barium cadmium sulfide Ba2CdS3 (Pnma); PBEsol; volume 27.3 Å^3/atom [experiment: volume = 27.77 Å³/atom (diffraction)]
Au2AgZn intermetallic (P4/mmm); SevenNet-l3i5 (machine-learned potential); compression modulus 122 GPa
ordered TaRuSi0.5Ge0.5 (Pm); MACE-MPA-0 (machine-learned potential) (remark: without LO-TO splitting); highest-frequency Γ mode without LO–TO splitting 306 cm-1
CN3Ru3Ti (P3m1); PBEsol; DOS near E_F (about ±0.2 eV) 0.738 states/eV per atom
BiMg6NSb (F-43m); SG4; DOS near E_F (about ±0.2 eV) 0.411 states/eV per atom
SrGaAlSe4 (P4/nbm); MACE-MPA-0 (machine-learned potential); Hill shear modulus 18.82 GPa; VRH-averaged elastic modulus E 46.98 GPa; single-crystal elastic constant C11 43.43 GPa; single-crystal elastic constant C12 21.76 GPa; single-crystal elastic constant C13 16.36 GPa; single-crystal elastic constant C33 95.20 GPa
iron palladium boride FePd3B4 (Pmm2), collinear up-up-down state; LDA; largest on-site spin moment 1.023 Bohr magnetons
Fe8Co4SnGe3 (P-43m); r2SCAN; DOS near E_F (about ±0.4 eV) 0.641 states/eV per atom; spin polarisation near the Fermi level -41.05 %; Hill shear modulus 74.84 GPa; VRH-averaged elastic modulus E 195.2 GPa; single-crystal elastic constant C11 209.4 GPa; single-crystal elastic constant C12 144.8 GPa
GeO4V (Pmmn); r2SCAN (remark: doubtful); average electron effective mass 3.07 m_0
Sr4GeSeBr2 (P2/m); r2SCAN; E_onset (α = 10 μm⁻¹) 1.495 eV; reflectance R at λ = 589 nm 22.88 %; index of refraction at 589 nm 2.539; extinction coefficient at 589 nm 0.803; index of refraction at 193 nm 1.863; extinction coefficient at 193 nm 0.984
As3In4PS4 (Cm); PBEsol; ΔE_f -0.33 eV/atom
C5H4N2O3S2 (P-1), at p = 1 GPa; r2SCAN+D3(BJ); computed minimum direct energy gap 2.477 eV
PtI2Br (C2/c), -2% biaxial strain in the (001) plane; r2SCAN; volume 32.3 Å^3/atom
Pb4BiSbBr2 (Imma); r2SCAN; DOS near E_F (about ±0.4 eV) 0.234 states/eV per atom; energy relative to the P2/m ordering 83.72 meV/atom
Ta3NbO10 (Cm), -0.8% biaxial strain in the (001) plane; PBEsol (remark: doubtful); direction-averaged hole mass m_h (harmonic mean) 2.120 m_0
vacancy-ordered double perovskite cesium tellurium bromide, [001] axis strained uniaxially by -0.75%; MGGAC; computed minimum direct energy gap 2.889 eV
cesium lead antimonide CsPbSb (P6_3mc); optPBE-vdW; wavenumber of the lowest-lying optical phonon at the Brillouin zone centre (negative if imaginary) 24.05 cm-1
SNF (P-421c); rev-vdW-DF2 (remark: doubtful: two programs disagree under rev-vdW-DF2); volume 14.5 Å^3/atom
Ta6PtAl intermetallic (Pm-3), keeping the V6PtAl lattice; MACE-MPA-0 (machine-learned potential); polycrystalline longitudinal sound velocity 5.854 km/s; polycrystalline shear wave velocity 2.877 km/s; Debye temperature (elastic) 400.1 K
GeN4Sc2Zn (I-42m); PET-OMat-S (machine-learned potential); ΔE_f -0.91 eV/atom
TaCoAgAl intermetallic (F-43m); MACE-MPA-0 (machine-learned potential); ΔE_f 0.04 eV/atom
molybdenum copper sulfide MoCu3S4 (P-43m); PET-OMat-S (machine-learned potential); polycrystalline longitudinal sound velocity 4.292 km/s; polycrystalline shear wave velocity 2.457 km/s; Debye temperature (elastic) 300.3 K
Ta6WPd (I4/mmm); HSE06; single-crystal elastic constant C33 260.7 GPa; single-crystal elastic constant C44 112.0 GPa; Poisson's ratio (Hill) 0.328; polycrystalline longitudinal sound velocity 4.525 km/s; polycrystalline shear wave velocity 2.291 km/s; Debye temperature (elastic) 295.4 K
niobium manganese sulfide NbMn2S6 (C2/m); r2SCAN+rVV10; DOS near E_F (about ±0.2 eV) 0.327 states/eV per atom; spin polarisation near the Fermi level -61.03 %; Hill shear modulus 27.71 GPa; VRH-averaged elastic modulus E 67.63 GPa; largest on-site spin moment 2.876 Bohr magnetons; Poisson's ratio (Hill) 0.220
hafnium titanium vanadium sulfide HfTiVS6 (P3m1); LDA; largest on-site spin moment 0.970 Bohr magnetons
AgCu4CoSn2 (Pmm2), +1% biaxial strain in the (010) plane; SevenNet-l3i5 (machine-learned potential); energy relative to the unstrained structure 1.163 meV/atom; mean in-plane stress σ_∥ (positive = tensile) 1.266 GPa
niobium hafnium platinum telluride NbHfPt2Te8 (C2/m); r2SCAN+SOC; computed bandgap energy 0.00 eV
BaC2NiO6 (R-3m); HSE06 (remark: not the ground state); computed bandgap energy 4.66 eV
AsCuNb6P (P-6); vdW-DF-cx; DOS near E_F (about ±0.2 eV) 0.899 states/eV per atom
Sc6Se5 (C2/m); PBEsol; wavenumber of the lowest-lying optical phonon at the Brillouin zone centre (negative if imaginary) 74.96 cm-1
6R-tantalum disulfide; rev-vdW-DF2; DOS near E_F (about ±0.2 eV) 0.577 states/eV per atom
vanadium hafnium tantalum carbide V3Hf2Ta3C8 (P2/m); vdW-DF2 (remark: doubtful: it includes the strain energy of another functional's geometry); ΔE_f -0.55 eV/atom